Computed values

Crystal; Space group; Functional; Atomic volume [Å³/atom]; expt.
Ni3S4; Fd-3m; PBE+U; 16.8; volume = 15.10 Å³/atom (diffraction)